DFT results

CdB2GeO6 in R-3 by GW (G0W0 from r2SCAN) -> calculated bandgap energy 5.97 eV
Ca3ZnO4 in Cmmm by MACE-MPA-0 (machine-learned potential) -> lowest ω<sub>opt</sub>(Γ) (< 0 if imaginary) -60.06 cm^-1
InAlP2 in P-4m2, +3% biaxial strain in the (001) plane by DFT (r2SCAN) -> lattice strain perpendicular to the (001) planes -3.254 %
zinc-blende ZnS in F-43m, +0.8% biaxial strain in the (110) plane by Stillinger-Weber (force field) -> mean atomic volume 19.9 Å^3/atom [measured: unstrained ZnS (F-43m): volume 19.09 Å³/atom (diffraction)]
Mg<sub>2</sub>CdZn<sub>2</sub>O<sub>5</sub> in No. 44 by DFT (r2SCAN) (remark: without LO-TO splitting) -> ω<sub>max</sub>(Γ) 635 cm^-1
Ba<sub>2</sub>ScO<sub>3</sub>Cl in No. 129 by DFT (LDA) (remark: doubtful: it includes the strain energy of another functional's geometry) -> ΔH<sub>f</sub> -3.38 eV atom⁻¹
Mg<sub>5</sub>ZnO<sub>6</sub> in No. 187, under biaxial strain of +1% in the (11-20) plane by DFT (r2SCAN) -> mean atomic volume 11.1 Å^3/atom
CaIrCuZn in No. 160 by v2-sregTM -> average DOS within approximately ±0.2 eV of the Fermi level 0.431 states/eV per atom, ⟨v<sub>F</sub>⟩ 5.238 10⁵ m/s
Sr3Ti2ZrO9 in P-3m1, -2.4% biaxial strain in the (0001) plane by DFT (r2SCAN) -> energy relative to the unstrained structure 16.38 meV per atom, half-trace of the in-plane stress tensor (compression negative) -8.827 GPa
Ba<sub>2</sub>TiPtO<sub>6</sub> in No. 225 by DFT (r2SCAN) -> crystallographic density D<sub>x</sub> 7.875 g/cm3, mean nearest-neighbor separation 2.156 Å, a-axis length 8.029 Å, mean distance between the titanium site and the 6 closest atoms 1.977 Å
AgTaCl6 in R-3 by DFT (r2SCAN) (remark: without LO-TO splitting) -> ω<sub>max</sub>(Γ) 377 cm^-1
CrAlH6 in R-3 by DFT-PBEsol -> total magnetic moment per atom 0.38 Bohr magnetons per atom
CoPtF6 in R-3, -0.8% biaxial strain in the (10-10) plane by DFT-PBEsol -> lowest ω<sub>opt</sub>(Γ) (< 0 if imaginary) 137.1 cm^-1
HfAuIn in F-43m by evGW0@r2SCAN -> calculated bandgap energy 0.61 eV
Fe<sub>2</sub>Zn<sub>2</sub>Ge in No. 164 by AM05 -> total magnetic moment per atom 0.79 Bohr magnetons per atom
Rb<sub>2</sub>TeBr<sub>4</sub> in No. 139 by DFT (LDA) (remark: doubtful) -> m<sub>h</sub>* (harmonic average over directions) 3.581 mₑ
SnGe<sub>2</sub>Si<sub>5</sub> in No. 156 by PET-OMat-S (machine-learned potential) -> ΔH<sub>f</sub> 0.08 eV atom⁻¹
Hf<sub>2</sub>SnS<sub>4</sub>Se<sub>2</sub> in No. 8 by N12 (remark: doubtful) -> average electronic part of the relative permittivity 9.747, n<sub>∞</sub> (orientational average) 3.122
Hf<sub>3</sub>PtSe<sub>8</sub> in No. 164, +1.6% biaxial strain parallel to (0001), zero out-of-plane strain by DFT (LDA) -> calculated E<sub>g</sub> (direct) 0.875 eV
lanthanum tungsten nitride in No. 26, at the lattice parameters of YWN<sub>3</sub> by DFT-PBEsol -> lowest ω<sub>opt</sub>(Γ) (< 0 if imaginary) 50.82 cm^-1, average electronic part of the relative permittivity 11.09, n<sub>∞</sub> (orientational average) 3.330
InGa<sub>2</sub>Al<sub>3</sub>As<sub>4</sub>Sb<sub>2</sub> in No. 8, uniaxially strained by -1.5% along [100] by r2SCAN+SOC -> calculated bandgap energy 0.41 eV
Mg<sub>2</sub>GeSiSb<sub>4</sub> in No. 82 by DFT-PBEsol -> m<sub>e</sub>* 0.36 mₑ
InAl<sub>5</sub>N<sub>6</sub> in No. 156 by DFT (r2SCAN) -> ΔH<sub>f</sub> -1.31 eV atom⁻¹
Cu3Au-type Ni<sub>3</sub>Sn, uniaxially strained by -0.8% along [001] by PBEsol+DMFT -> long-time d-shell moment in the paramagnet (maximum over sites) 0.095 μB, instantaneous d-shell moment (maximum over sites) 0.988 μB, QP mass enhancement 1.598
Au<sub>4</sub>Si in No. 121, uniaxially strained by -1.5% along [110] by PET-OMat-S (machine-learned potential) (remark: without LO-TO splitting) -> ω<sub>max</sub>(Γ) 297 cm^-1
double perovskite Ba<sub>2</sub>ScNbO<sub>6</sub>, under 4 GPa pressure by hybrid DFT (HSE06) -> calculated bandgap energy 4.25 eV
molybdenum diphosphide in No. 12, under biaxial strain of +3% in the (001) plane by DFT (r2SCAN) -> mean atomic volume 15.2 Å^3/atom
LiIrS2 in P-3m1 by DFT (r2SCAN) -> mean atomic volume 15.9 Å^3/atom
Ag<sub>2</sub>InSnSb<sub>2</sub> in No. 160, uniaxially strained by -2.25% along [0001] by DFT-PBEsol -> average DOS within approximately ±0.2 eV of the Fermi level 0.394 states/eV per atom, energy relative to the unstrained structure 0.271 meV per atom, stress along the uniaxial loading direction (positive for tension) -0.305 GPa
ScAuCu in No. 63 by PET-OMat-S (machine-learned potential) -> bulk modulus B<sub>0</sub> 106 GPa
Cd<sub>2</sub>Zn<sub>5</sub>S<sub>5</sub>Te<sub>2</sub> in No. 160 by r2SCANh+SOC -> calculated E<sub>g</sub> (direct) 0.818 eV
InGa<sub>2</sub>Ge in No. 166 by DFT (r2SCAN) -> resistivity–mean free path product in the basal plane 6.155 10⁻¹⁶ Ω m², product of resistivity and electron mean free path along the c direction 7.633 10⁻¹⁶ Ω m²